PET-OMAD-S (machine-learned potential) run on TiWAl4 [Amm2, orthorhombic] finished: mean atomic volume = 15.3 A^3/atom
rev-vdW-DF2 run on Sc2Ge2S5 [P-3m1] finished: hole conductivity effective mass (directional harmonic mean) = 0.543 m_0
PBE run on LiMg [P-6m2, hexagonal] (remark: without LO-TO splitting) finished: highest-frequency Γ mode without LO–TO splitting = 306 cm⁻¹
BLYP run on Cs2LiLaF6 [Fm-3m, cubic] finished: mean atomic volume = 19.8 A^3/atom
PBE run on Fe3Co2 [C2/m, monoclinic], ε_biax = -1% in the (010) plane finished: longest Co bond length in the first coordination shell = 2.470 Å, strain along the (010) plane normal = 1.235 %
LDA run on VRuO4 [Cmmm, orthorhombic], +2.4% axial strain in the [001] direction (remark: doubtful: it includes the strain energy of another functional's geometry) finished: energy difference ΔE with respect to the unstrained lattice = 13.95 meV/atom
optB88-vdW run on GeSi13 [R3m] finished: hole conductivity effective mass (directional harmonic mean) = 0.228 m_0
PBE run on Ba2LaNbO6 [Fm-3m, cubic] finished: mean atomic volume = 16.7 A^3/atom; vs experiment: Ba2LaNbO6 (C2/m): volume 16.10 Å³/atom (diffraction)
PET-OMat-S (machine-learned potential) run on Ba3ReH7 [P6_3/mmc, hexagonal] finished: mean atomic volume = 18.6 A^3/atom
r2SCAN run on HfVN2 [P4/mmm, tetragonal] (remark: not the ground state) finished: magnetic moment per atom = 0.53 μB per atom
GW (G0W0@PBE) run on Sc2Ge2Te5 [P-3m1], at 8 GPa finished: calculated band gap = 0.41 eV
PBEsol run on ω-Nb [P6/mmm] (remark: doubtful: the average over energy may be far from the value at the Fermi level itself, and can even change the other way) finished: average DOS within approximately ±0.2 eV of the Fermi level = 0.942 states/eV per atom
r2SCAN run on WC-type tantalum carbide [P-6m2, hexagonal] (remark: doubtful: it includes the strain energy of another functional's geometry) finished: formation energy from the elements = -0.29 eV/atom; vs experiment: TaC (Fm-3m): formation enthalpy -35 kcal/mol, or -0.759 eV/atom (298 K)
PBEsol run on Fe2CoPt5 [P4/mmm, tetragonal] finished: degree of spin polarisation around EF = -22.98 %, largest local magnetic moment (spin contribution) = 3.164 Bohr magnetons
rSCAN run on TaVN2 [Amm2, orthorhombic] finished: calculated band gap = 0.00 eV
SevenNet-0 (machine-learned potential) run on TiTaCr2C2 [P4mm] finished: lowest ω_opt(Γ) (< 0 if imaginary) = 111.1 cm⁻¹